Formula; Space group; System; measured; Theory; Remark; Result
NiCu₂; P3̄m1; +2.25% strain along [112̄0], no Poisson relaxation; -; CHGNet 0.3.0 (machine-learned potential); -; "E_strained − E_unstrained 4.261 meV/atom; uniaxial tensile stress (negative in compression) 5.050 GPa"
Ar; Pm-3n; at 1.5 GPa; Ar (fcc, Fm-3m) at ambient pressure: density 1.771 g/cm³ (0 K); HSE06+D3; -; "a-axis lattice constant 6.417 Å; ρ 2.008 g/cm³; ⟨d_NN⟩ 3.303 Å; min. Ar–1NN distance 3.208 Å; longest Ar bond length in the first coordination shell 3.930 Å"
CaSWO₆; P3; -; -; SevenNet-0 (machine-learned potential); -; lowest optical phonon frequency at Γ (imaginary shown as negative) 88.57 cm⁻¹
K₂CdSiS₄; I4̄2m; -; -; BEEF-vdW; -; lowest optical phonon frequency at Γ (imaginary shown as negative) 67.14 cm⁻¹
In₂Ga₂TeSeS₂; Cm; -; -; PBEsol+D3(BJ); -; formation energy per atom -0.52 eV per atom
Nb₂V₂Au₃; P3m1; -; -; r2SCAN; "not the ground state; doubtful: the cell and its end members may not have kept one structure"; enthalpy of mixing ΔH_mix from the P6/mmm end members Nb₄Au₃ and V₄Au₃ -36.75 meV/atom
VMo3; Fm-3m; -; -; HSE06; -; "C44 84.74 GPa; Poisson's ratio (Hill) 0.319; polycrystalline longitudinal sound velocity 6.656 km s⁻¹; transverse sound velocity v_t of the polycrystalline aggregate 3.435 km s⁻¹; Debye temperature Θ_D from the average sound velocity 466.8 K"
InAl3P3As; Pmm2; -0.75% biaxial strain in the (001) plane; -; GFN1-xTB (tight binding); -; V/N 22.5 Å³ per atom
W₂TiSiC₄; P3m1; biaxial ε_∥ = +1%, (0001) plane; -; HSE06; -; calculated band gap 0.00 eV
InGa₂AsSb₂; P3m1; -4.5% biaxial (101̄0) strain at constant perpendicular cell length; -; HISS; -; "DOS within ~0.2 eV of E_F 0.022 states/eV per atom; E_strained − E_unstrained 57.45 meV/atom; half-trace of the in-plane stress tensor (compression negative) -7.949 GPa"
gallium oxide (Ga₂O₃); P6₃/mmc; -; Ga2O3 (C2/m): volume 10.44 Å³/atom (273 K, diffraction); SCAN+rVV10; -; V/N 10.2 Å³ per atom
BaLaAuGa; F4̄3m; -; -; PET-OMat-S (machine-learned potential); -; "polycrystalline longitudinal sound velocity 2.787 km s⁻¹; transverse sound velocity v_t of the polycrystalline aggregate 1.252 km s⁻¹; Debye temperature Θ_D from the average sound velocity 135.1 K"
PtCu; P4/mmm; on the lattice of PtPd; -; r2SCAN; -; "in-plane ρλ product 6.791 10⁻¹⁶ Ω m²; ρ × λ parallel to the c axis 13.15 10⁻¹⁶ Ω m²"
MgCd2HgTe4; P-42m; -; -; r2SCAN; -; V/N 34.9 Å³ per atom
MgRhCu₂; I4̄m2; -; -; PET-OMAD-S (machine-learned potential); without LO-TO splitting; highest phonon wavenumber at q = 0 (without LO–TO splitting) 321 cm⁻¹
Ti₅Cu; Cmmm; -; -; r2SCAN; -; lowest optical phonon frequency at Γ (imaginary shown as negative) 122.3 cm⁻¹
palladium dioxide (PdO₂); P6₃mc; -; -; rev-vdW-DF2; -; "C33 45.77 GPa; C44 15.13 GPa; Poisson's ratio (Hill) 0.260"
LaZn₂Ge₂; C2/m; -; -; WC; -; DOS within ~0.2 eV of E_F 0.395 states/eV per atom
LaAl₂Si₂; P3̄m1; -; -; r2SCAN+rVV10; -; DOS within ~0.2 eV of E_F 0.361 states/eV per atom
H₄PbNCl₃; R3; [11̄00]–[0001] shear strain: +1.12%; -; HSE06; -; calculated minimum direct band gap 3.755 eV
Ba₂PbF₆; Immm; +1.6% biaxial (010) strain at constant perpendicular cell length; -; r2SCAN+SOC; -; calculated minimum direct band gap 5.244 eV
ScZn₂SbSO₅; P1; -; -; MACE-MPA-0 (machine-learned potential); -; "transverse sound velocity v_t of the polycrystalline aggregate 3.313 km s⁻¹; Debye temperature Θ_D from the average sound velocity 471.9 K"
Be₅Se₂Te₃; I4̄m2; at 6 gigapascals; -; PBEsol; without LO-TO splitting; highest phonon wavenumber at q = 0 (without LO–TO splitting) 612 cm⁻¹
NaLiMgTe2; I-4m2; -; -; r2SCAN; -; V/N 29.1 Å³ per atom